BaO6SrZr2 (space group Amm2, orthorhombic) by GGA-PBE => formation energy -3.29 eV/atom
BAs (space group P63/mmc), +1% biaxial strain in the (0001) plane by DFT-LDA (remark: without LO-TO splitting) => highest zone-center phonon 815 cm-1 [measured: unstrained BAs (zinc blende, F-43m): highest zone-centre phonon 698 cm⁻¹ (single crystal, 294 K, Raman spectroscopy)]
ordered Ge0.5Si0.5O2 (space group C2221, orthorhombic), shear strain of +3.6% between the [010] and [100] directions by GGA-PBE => mean distance to the nearest neighbour 1.666 Å
Li6MoO6 (space group R-3) by HSE06@PBE => computed smallest direct gap 4.323 eV
ordered GaSb0.8As0.2 (space group R3m, rhombohedral) by GGA-PBEsol => density 5.515 g/cm³, mean distance to the nearest neighbour 2.586 Å, lattice constant a 4.266 Å, lattice constant c 52.19 Å, mean distance from the Sb site to its 4 nearest neighbours 2.631 Å
Ruddlesden–Popper Cl2Co2O5Sr3, -1% biaxial strain parallel to (001) by MACE-MPA-0 (machine-learned potential) => energy relative to the unstrained cell 1.386 meV/atom, mean in-plane stress, positive in tension -1.361 GPa
GaHSnSr (space group P3m1, trigonal) by r²SCAN => computed smallest direct gap 0.945 eV
AlSe6Si2 (space group C222, orthorhombic) by revPBE (remark: doubtful: it includes the strain energy of another functional's geometry) => formation energy -0.21 eV/atom
β-N4Sn3 by GGA-PBEsol => shear modulus (Hill average) 31.33 GPa, Young's modulus (Hill average) 86.16 GPa, elastic constant C11 142.9 GPa, elastic constant C12 108.8 GPa, elastic constant C13 71.50 GPa, elastic constant C33 257.1 GPa [measured: N4Sn3 (γ, spinel, Fd-3m): shear modulus 64 GPa (nanoindentation)]
GaInAl2N4 (space group P2/m) by MACE-MPA-0 (machine-learned potential) (remark: without LO-TO splitting) => highest zone-center phonon 680 cm-1
SbScSe2Te (space group R3m, rhombohedral) by PBE+D3(BJ) => lattice constant a 3.979 Å, lattice constant c 28.59 Å, density 5.748 g/cm³, mean distance to the nearest neighbour 2.790 Å
CN3Ti4 (space group Pmmm, orthorhombic), external pressure of 9 GPa by MACE-MPA-0 (machine-learned potential) => volume 9.4 Å³/atom